* Sc2O3 [C2/m]: r²SCAN+rVV10 modulus of elasticity in shear 62 GPa, elastic modulus (E) 165 GPa [experimental value: Sc2O3 (Ia-3): Young's modulus = 228 GPa (polycrystal, 99.8% dense, ultrasonic pulse-echo); Sc2O3 (cubic, Ia-3): shear modulus = 90 GPa (293 K)]
* monoclinic Mg₃O₈Os₂ [C2/m]: r²SCAN volume per atom 11.0 Å^3/atom
* orthorhombic Cd₆Hg₂Se₆Te₃Zn [Imm2]: r²SCAN+rVV10 D_calc 6.21 g/cm3, energy above the convex hull of competing phases 32 meV/atom, cohesion energy 2.49 eV per atom
* hexagonal AlCd [P6₃/mmc]: r²SCAN+rVV10 volume per atom 18.9 Å^3/atom
* alpha-CaN₂Si: HSE calculated bandgap energy 4.84 eV [experimental value: optical gap = 4.16 eV (orthorhombic, powder, diffuse reflection spectrum)]
* hexagonal AlB₂ [P6/mmm]: r²SCAN volume per atom 8.4 Å^3/atom
* trigonal I₂Mg₃Te₂ [P3̄m1]: the study of doping limits (r²SCAN+rVV10, against HSE06's band edges) p-type doping limit relative to the valence band maximum 0.35 eV, n-type doping limit below the CBM 0.11 eV, larger of the n-type and p-type doping limits 0.35 eV
* monoclinic CuHf₄Li₇O₁₂ [P2]: HSE calculated band gap including spin-orbit coupling 3.88 eV
* tetragonal STi₃ [P4/nmm], (001)-oriented surface: GGA-PBEsol surface energy per unit area 0.25 J m⁻²
* trigonal N₃Sc₄Tl₂ [P3̄m1]: r²SCAN D_calc 7.50 g/cm3, cohesion energy 5.32 eV per atom, N(E_F) 0.388 per eV per atom
* trigonal AgI [P3̄m1], (101̄0)-oriented surface: r²SCAN+rVV10 (remark: perhaps lowered by a distortion) surface energy per unit area 0.21 J m⁻²
* monoclinic GeSi₃Ti₂ [C2], (131̄)-oriented surface: r²SCAN surface energy per unit area 1.67 J m⁻²
* tetragonal GaMgPd₂ [P4/mmm]: r²SCAN volume per atom 15.1 Å^3/atom
* monoclinic Cu₃O₄Ti [C2/m]: r²SCAN maximum local magnetic moment 0.62 Bohr magnetons, J_s 0.00 T, min(E_non-FM) − E_FM -5 meV per magnetic atom
* rhombohedral SiTe₄Y₂ [R3̄m]: r²SCAN+D4 enthalpy of formation -1.03 eV per atom
* B2 CoFe [Pm3̄m], (110)-oriented surface: r²SCAN vacuum work function 4.92 eV
* NaSc6OsI12 [R-3]: r²SCAN D_calc 4.80 g/cm3, energy above the convex hull of competing phases 24 meV/atom, cohesion energy 3.71 eV per atom
* monoclinic CuGaGeP₄Si [Pc]: SCAN volume per atom 18.8 Å^3/atom
* monoclinic AlBe₃N₄OP [P2₁]: r²SCAN+rVV10 volume per atom 8.1 Å^3/atom
* GaAl3O6 [Ia-3]: r²SCAN volume per atom 9.1 Å^3/atom
* rhombohedral Gd₃O(CO₃)₃(OH) [R32]: HSE calculated bandgap energy 6.02 eV
* M-O₄TaY: evGW0 calculated bandgap energy 6.62 eV [experimental value: band gap = 5.0 eV (transmittance)]
* rhombohedral AlO₃Rh [R3c]: HSE net magnetization 0.00 Bohr magnetons per atom
* orthorhombic AuBMn [Cmcm]: r²SCAN net magnetization 0.00 Bohr magnetons per atom